Experiment gives KN3 (I4/mcm) a volume of 16.62 Å³/atom (diffraction). We ran rMS-RPBEl on KN3 (No. 166) and found that its atomic volume is 23 Å³/atom. We ran HSE on NbCa2O4 (No. 139) and found that its atomic volume is 13 Å³/atom. When Cu2ZnSiTe3S (No. 7) is calculated with GGA-PBEsol, the atomic volume is 24 Å³/atom. Experimentally, Pd3Mn (I4/mmm) has a volume of 14.83 Å³/atom (diffraction). We ran GGA-PBEsol on ZrAl3-type Pd3Mn (remark: not the ground state) and found that its atomic volume is 14 Å³/atom. When NiAgSn2 (P21/m) is calculated with HSE, the atomic volume is 19 Å³/atom. Experimentally, TiO2 (P42/mnm) has a volume of 10.40 Å³/atom (diffraction). We ran MACE-MPA-0 (machine-learned potential) on TiO2 (No. 194) and found that its atomic volume is 25 Å³/atom. When IrNbSi (Pnma) is measured, the volume is 14.76 Å³/atom (diffraction). When IrNbSi (No. 74) is calculated with MACE-MPA-0 (machine-learned potential), the atomic volume is 15 Å³/atom. In experiments on TaLi3O4 (C2/c), the volume is 9.39 Å³/atom (diffraction). We ran HSE on beta-TaLi3O4 (No. 15) and found that its atomic volume is 9 Å³/atom. We ran rev-vdW-DF2 on ordered Hf0.8Ti0.2S0.8Se1.2 (No. 156) and found that its atomic volume is 23 Å³/atom. When Co4NiCu5 (Cm) (+1.2% biaxial strain in the (100) plane) is calculated with GGA-PBEsol, the atomic volume is 11 Å³/atom. When AgV3 (No. 221) (at 2.5 GPa) is calculated with r²SCAN, the atomic volume is 14 Å³/atom. When Ti2Ca2O5 (No. 123) is calculated with r²SCAN, the atomic volume is 12 Å³/atom. We ran HSE on HfTi2Ga4 (Immm) (at 16 GPa) and found that its atomic volume is 15 Å³/atom. In experiments on Zn3As2 (Pn-3m), the volume is 19.61 Å³/atom (diffraction). When Zn3As2 (R-3c) is calculated with GGA-PBEsol, the atomic volume is 18 Å³/atom. When Ni7Co (No. 139) is calculated with EAM (force field), the atomic volume is 11 Å³/atom. When C10H16N2O3Se4 (No. 15) is calculated with rVV10, the atomic volume is 11 Å³/atom. When NiFe2Hf3 (No. 123) is calculated with vdW-DF3-opt1, the atomic volume is 15 Å³/atom. When GeTiO4 (No. 5) is calculated with GGA-PBEsol, the atomic volume is 21 Å³/atom. When W2V (No. 139) is calculated with GGA-PBEsol, the atomic volume is 15 Å³/atom. When InB3N4 (Imm2) is calculated with r2SCAN+D3(BJ), the atomic volume is 11 Å³/atom. We ran PET-OMat-S (machine-learned potential) on HfPtIn5 (P4/mmm) and found that its atomic volume is 23 Å³/atom. We ran HSE on Mg2YSbO6 (R3) and found that its atomic volume is 12 Å³/atom. When C3H12AlN (No. 160) (at 3 GPa) is calculated with r2SCAN+D3(BJ), the atomic volume is 8 Å³/atom. We ran Stillinger-Weber (force field) on ordered Zn0.875Hg0.125Se0.875Te0.125 (No. 156) (-1% uniaxial strain along [0001]) and found that its atomic volume is 24 Å³/atom. When Ni4PdIrGe4Si2 (No. 107) is calculated with HSE, the atomic volume is 14 Å³/atom. Measurements on FeLaGe3 (I4mm) find a volume of 19.01 Å³/atom (295 K, diffraction). When FeLaGe3 (No. 107) is calculated with r2SCAN+rVV10, the atomic volume is 19 Å³/atom. As measured, C6H8O4 (P1) has a volume of 9.21 Å³/atom (293 K, diffraction). When C6H8O4 (No. 1) is calculated with HSE06+D3, the atomic volume is 9 Å³/atom. We ran GGA-PBEsol on ordered In0.75Ga0.25P (No. 38) (+2.25% biaxial strain in the (001) plane) and found that its atomic volume is 25 Å³/atom. We ran PET-MAD-S 1.6 (machine-learned potential) on Ga3Y (No. 221) (-3% biaxial strain in the (001) plane) and found that its atomic volume is 18 Å³/atom. We ran PET-OMat-S (machine-learned potential) on Pb7SSe5Te (No. 160) (+3% uniaxial strain along [0001]) and found that its atomic volume is 31 Å³/atom. We ran r²SCAN on PdFr2F5 (No. 123) and found that its atomic volume is 23 Å³/atom. We ran MACE-MPA-0 (machine-learned potential) on Ga4NiCo2Y (No. 166) (-1.5% uniaxial strain along [0001]) and found that its atomic volume is 15 Å³/atom.